[SevenNet-l3i5 (machine-learned potential)] Sn2Ge3Si7 (Cm): volume = 23 Å³ per atom
[rVV10] Sc2Pb2CP2 (No. 187): density of states at the Fermi level = 0.356 states/eV per atom
[r²SCAN] TaO2 (Pa-3): volume = 11 Å³ per atom [experiment: TaO2 (I41/a): volume 11.31 Å³/atom (diffraction)]
[AM05] ordered Cd0.8Hg0.2Te (No. 160) (remark: doubtful: the gap is so narrow that the bands may be inverted): hole mass (harmonic mean over directions) = 0.071 m_e
[PBE] RuNiBi2 (No. 164), +1.6% biaxial (0001) strain at constant perpendicular cell length: density of states within about 0.2 eV of the Fermi level = 0.775 states/eV per atom, energy relative to the unstrained cell = 6.829 meV/atom, mean in-plane stress, positive in tension = 3.271 GPa
[PBEsol] ordered Si0.25Ge0.75 (No. 115): lowest optical phonon at the zone centre (negative if imaginary) = 81.66 cm⁻¹
[PBE] LiNbO3-type ZnTiO3 (No. 161) (remark: doubtful: it includes the strain energy of another functional's geometry): energy of formation = -2.3 eV per atom [experiment: ZnTiO3 (R-3): formation enthalpy -309.1 kcal/mol (298 K)]
[r²SCAN] ZnSiO3 (Pnma): hole mass (harmonic mean over directions) = 2.063 m_e
[PBEsol] WSSe, sheet, on the lattice of SnSSe (remark: doubtful): density of states within about 0.2 eV of the Fermi level = 0.554 states/eV per atom
[PBEsol] YGa2N3 (No. 71): bulk modulus = 190 GPa
[GFN1-xTB (tight binding)] zinc-blende GaN: shear modulus (Hill average) = 54.43 GPa, Young's modulus (Hill average) = 137.6 GPa, elastic constant C11 = 147.3 GPa, elastic constant C12 = 72.23 GPa, elastic constant C44 = 69.85 GPa [experiment: C11 285 GPa (4.7 K, picosecond acoustics); GaN (F-43m): Young's modulus 293 GPa (film, Berkovich nanoindentation), C12 149 GPa (film, 515 nm, 295 K, surface Brillouin scattering), C44 157.7 GPa (film, 515 nm, 295 K, surface Brillouin scattering); GaN (P63mc): shear modulus 120 GPa (isotropic average)]
[PET-OMat-S (machine-learned potential)] PbSiCSn (P3m1): lowest optical phonon at the zone centre (negative if imaginary) = -26.78 cm⁻¹
[r2SCAN+D3(BJ)] 3R-GaSe, (0001) in-plane biaxial strain of -1.2%: calculated smallest direct gap = 1.748 eV [experiment: unstrained GaSe (R3m): band gap 2.0 eV]
[PBEsol] BaPbSn2O6 (No. 107), in the BaPbTi2O6 lattice (remark: doubtful): hole mass (harmonic mean over directions) = 1.009 m_e
[PBEsol] Li4MoCrO8 (No. 38) (remark: doubtful): mean electron mass = 5.60 electron masses
[LDA] PtReSe4 (No. 10) (remark: doubtful: it includes the strain energy of another functional's geometry): energy of formation = -0.2 eV per atom
[GFN1-xTB (tight binding)] SnSi3CGe3 (No. 25), (001) in-plane biaxial strain of -2.4%: density of states within about 0.2 eV of the Fermi level = 0.128 states/eV per atom, energy relative to the unstrained cell = 10.13 meV/atom, mean in-plane stress, positive in tension = -3.388 GPa
[PBE] ordered Hf0.25Zr0.75Si (No. 25): density = 6.447 g/cm³, mean distance to the nearest neighbour = 2.725 Å, lattice constant a = 3.921 Å, lattice constant b = 7.555 Å, lattice constant c = 4.909 Å, mean distance from the Zr site to its 12 nearest neighbours = 2.991 Å
[rSCAN] MnPd2Sb (No. 123), ISPIN = 1: energy relative to the ferromagnetic start = 2269 meV per Mn atom
[r2SCAN+rVV10] ordered Ba0.5Ca0.5TiO3 (No. 99): shear modulus (Hill average) = 45.71 GPa, Young's modulus (Hill average) = 123.0 GPa, elastic constant C11 = 336.4 GPa, elastic constant C12 = 90.06 GPa, elastic constant C13 = 83.82 GPa
[PBE] ordered CoGe0.5Si0.5 (No. 123), pressurized to 8 GPa: lattice constant a = 2.722 Å, lattice constant c = 6.035 Å, density = 8.118 g/cm³, mean distance to the nearest neighbour = 2.401 Å, mean distance from the Co site to its 13 nearest neighbours = 2.553 Å
[MACE-MPA-0 (machine-learned potential)] PbNbO3 (No. 221): longitudinal speed of sound in a polycrystal = 5.357 km/s, transverse speed of sound in a polycrystal = 2.370 km/s, elastic Debye temperature = 330.9 K
[PBEsol] AuSi2Sb2 (No. 15): mean distance from the Si site to its 4 nearest neighbours = 2.556 Å
[PBEsol] KSrCO3F (No. 187), (0001) in-plane biaxial strain of +2%: volume = 16 Å³ per atom [experiment: unstrained KSrCO3F (P-6m2): volume 16.07 Å³/atom (293 K, diffraction)]